Simulation summary

We ran r2SCAN on Ba2Hf6N9 [P-1] (no spin) and found that its volume is 15 Å³/atom.
When SiC [P6_3mc, #186] is calculated with r2SCAN, the volume is 10 Å³/atom. Experiment gives SiC (27-layer polytype, R3m) a volume of 10.34 Å³/atom (diffraction).
We ran r2SCAN on Ba5IrPtIn [Ima2, #46] and found that its volume is 37 Å³/atom.
We ran HSE06 on AcVO3 [C2/c] and found that its volume is 12 Å³/atom.
We ran r2SCAN on AgCr2F7 [Imma, #74] and found that its volume is 14 Å³/atom.
We ran r2SCAN on Zn2SiO4 [R-3] and found that its volume is 12 Å³/atom. When it is measured, the volume is 12.46 Å³/atom (diffraction).
When Mg3TeO6 [R3] is calculated with r2SCAN, the volume is 11 Å³/atom.
When Ni3Cu2Ga5 [P4/mmm, #123] is calculated with r2SCAN, the volume is 12 Å³/atom.